| formula | space group | system | functional | mean atomic volume [A^3/atom] | expt. |
|---|---|---|---|---|---|
| C2NbSi | R3m | uniaxial [1-100] strain of +1.5% | PBEsol | 12.2 | - |
| SSe2TeZn4 | C2/m | - | PBEsol | 18.9 | - |
| Pd | Fm-3m | - | AM05 | 14.5 | volume = 14.71 Å³/atom (diffraction) |
| Hf2Sn2S7Se | Cm | +3% uniaxial strain along [001] | r2SCAN | 24.2 | - |
| BCCo4 | I422 | - | PBEsol | 8.3 | - |
| HfSe8Sn3 | P2/m | - | PBE+D3(BJ) | 25.3 | - |
| Ga2Al2SbAs3 | R3m | - | PET-MAD-S 1.6 (machine-learned potential) | 24.3 | - |
| HfO4Sn | Cmmm | - | PBE | 12.7 | - |